Calculated properties

When ordered Cd₀.₂₅Hg₀.₅Zn₀.₂₅Te (Pmm2) (-2.4% uniaxial strain along [001]) is calculated with DFT (PBE), the cell volume per atom is 34.6 Å³/atom.

When rock salt silver monochloride (Fm3̄m) is calculated with r2SCAN meta-GGA, the cell volume per atom is 21.3 Å³/atom. Experiment gives AgCl (Fm-3m) a volume of 21.33 Å³/atom (diffraction).

When rock salt lead monotelluride (at 3 GPa) is calculated with RPBE, the cell volume per atom is 34.0 Å³/atom. In the lab, PbTe (Fm-3m) at ambient pressure shows a volume of 33.61 Å³/atom (298 K, diffraction).

We ran rigid-ion Morse (force field) on ordered Ba₀.₅Sr₀.₅TiO₃ (Pm) (remark: doubtful) and found that its cell volume per atom is 12.4 Å³/atom.